Simulation summary

IrPdCuGa (space group F-43m, #216), (001) biaxial strain, ε = +1% by PET-MAD-S 1.6 (machine-learned potential) (remark: without LO-TO splitting) -> ω_max(Γ) 217 cm-1
Zn2Hg4Se5Te (space group P3m1, #156), (10-10) biaxial strain, ε = +2% by GGA-PBEsol (remark: without LO-TO splitting) -> ω_max(Γ) 208 cm-1
Cu2MgSiSe2Te2 (space group C2, #5) by GGA-PBEsol (remark: without LO-TO splitting) -> ω_max(Γ) 380 cm-1
Zr3TiBi2P2 (space group P3m1, #156) by GGA-PBEsol (remark: without LO-TO splitting) -> ω_max(Γ) 393 cm-1
MnGe (space group P6/mmm, #191) by GGA-PBEsol (remark: without LO-TO splitting) -> ω_max(Γ) 327 cm-1
Li4NBr (space group R-3m, #166) by PET-MAD-S 1.6 (machine-learned potential) (remark: without LO-TO splitting) -> ω_max(Γ) 654 cm-1
Ti6O (space group P-31m, #162), (11-20) plane strained biaxially by +2%, remaining dimensions unchanged by GGA-PBEsol (remark: without LO-TO splitting) -> ω_max(Γ) 495 cm-1
MgCu2GeTe4 (space group I-42m, #121) by GGA-PBEsol (remark: without LO-TO splitting) -> ω_max(Γ) 259 cm-1
Re3S2SeTe3 (space group Cm, #8), 6 GPa by r2SCAN+D3(BJ) (remark: without LO-TO splitting) -> ω_max(Γ) 412 cm-1
PtNiS4 (space group P2/m) by r2SCAN+D3(BJ) (remark: without LO-TO splitting) -> ω_max(Γ) 364 cm-1
Cd4S3Se (space group I4/mmm), +1% uniaxial strain along [100] by r²SCAN (remark: without LO-TO splitting) -> ω_max(Γ) 253 cm-1
ZnAsS3 (space group C2/m), +1% biaxial strain in the (001) plane by r2SCAN+D3(BJ) (remark: without LO-TO splitting) -> ω_max(Γ) 419 cm-1
Al4PAs2Sb (space group P-4m2, #115) by GFN1-xTB (tight binding) (remark: without LO-TO splitting) -> ω_max(Γ) 405 cm-1
PbF2 (space group Fm-3m, #225) by PET-OMAD-S (machine-learned potential) (remark: without LO-TO splitting) -> ω_max(Γ) 239 cm-1 [experimental value: highest zone-centre phonon 257 cm⁻¹ (300 K, Raman scattering)]
CaMnCoP2 (space group I-4m2, #119) by GGA-PBEsol (remark: without LO-TO splitting) -> ω_max(Γ) 434 cm-1
NiRu3 (space group C2/m) by HSE12s (remark: without LO-TO splitting) -> ω_max(Γ) 249 cm-1